DFT results

OPb2S [P-4m2] by LDA => formation energy -0.63 eV per atom
delta-NW, under uniaxial strain of +0.5% in the [1-100] direction by PBEsol => strain averaged over the two transverse directions -0.124 %
H3KTi [Pm-3m], in the unit cell of KVH3 by LDA (VWN) (remark: doubtful) => DOS near EF (about ±0.4 eV) 0.667 states/eV per atom
ordered SnS1.5Se0.5 [P3m1], under biaxial strain of +1% in the (0001) plane by PBE+D3(BJ) => lattice strain perpendicular to the (0001) planes -0.817 %
Cu2O [Pn-3m], under biaxial strain of +2.4% in the (001) plane by LDA => CBM effective mass 0.95 m0 [measured: unstrained Cu2O (cuprite, Pn-3m): electron mass = 0.99 m_e]
C2Co3Ni [Pm] by LDA => DOS near EF (about ±0.2 eV) 0.597 states/eV per atom
AlLi2NiO4 [C2/m], under biaxial strain of +1.5% in the (001) plane by PBEsol => longest Al bond length in the first coordination shell 1.942 Å, lattice strain perpendicular to the (001) planes -0.871 %
ordered Hf0.75Zr0.25O2 [P-4m2] by AM05 (remark: doubtful) => hole eff. mass (directional harmonic avg.) 1.186 m0
ordered Ga0.75Al0.25N [Pm], -2.25% (001) biaxial strain, out-of-plane dimension fixed by PBE+D3(BJ) => hole eff. mass (directional harmonic avg.) 0.557 m0
WTa3O8 [Pmmm], -1.6% uniaxial strain along [100] by LAK => DOS near EF (about ±0.4 eV) 0.359 states/eV per atom
Hf2N2O [C2/c] by r2SCAN => density ρ 10.77 g/cm^3, mean nearest-neighbour (NN) spacing 2.077 Å
AlGaO6Sc2 [Cm], under biaxial strain of +1.2% in the (100) plane by PBEsol => strain energy per atom 1.742 meV atom⁻¹, average of the two in-plane principal stresses (tension taken as positive) 2.309 GPa
Ga3P2As [P3m1], +5.4% shear strain between [1-100] and [0001] by PW91 => calculated band gap 0.95 eV
ordered Sn0.125Si0.875C [R3m], shear strain of +2.25% between the [11-20] and [1-100] directions by PBEsol => strain energy per atom 3.084 meV atom⁻¹, shear stress τ 3.952 GPa
MoN5Nb4 [R-3m] by revPBE (remark: doubtful) => DOS near EF (about ±0.2 eV) 0.496 states/eV per atom
C2Mn6SnZn [P4/mmm] by PW91 => magnetization M 0.80 μB/atom [measured: MnSn0.166667Zn0.166667C0.333333 (alloy, Pm-3m): saturation moment per atom = 0.192 μB (1.8 K, isothermal magnetization M(H))]
Ni5FeSn2 [Amm2], at 15 GPa by MACE-MPA-0 (machine-learned potential) => atomic volume 12.2 Å³/atom
GaGeLu [Imma] by MACE-MPA-0 (machine-learned potential) => formation energy -0.38 eV per atom
AlAsBN [P-6m2], under biaxial strain of +0.5% in the (0001) plane by PBE+D3(BJ) => calculated band gap 0.55 eV
ordered NaBr0.75Cl0.25 [Pm-3m] by PET-MAD-S 1.6 (machine-learned potential) => atomic volume 25.3 Å³/atom
Mo2F5 [C2/c] by PBE (remark: not the ground state; doubtful: the run may have ended in a false, metastable or unconverged electronic or spin state) => magnetization M 0.14 μB/atom
BiNaO2 [C2/c] by HSE06 => calculated lowest direct bandgap 2.015 eV
SnTe2Zn, free-standing 2D crystal by PBE => hole eff. mass (directional harmonic avg.) 0.186 m0
FeMnNi6 [P4/mmm] by PBEsol => atomic volume 10.7 Å³/atom